Computed values

With r2SCAN meta-GGA, we obtain for Ag3BiCu3O8 (C2/m) a density of 6.27 g/cc, an energy relative to competing phases of 90 meV atom⁻¹, an atomization energy per atom of 3.56 eV per atom and a N(EF) of 0.42 per eV per atom.
Calculations on germania (GeO₂) (C2/c) with HSE06 hybrid DFT yield a mean atomic volume of 14 Å^3/atom. In the lab, GeO2 (P42/mnm) shows a volume of 9.23 Å³/atom (diffraction).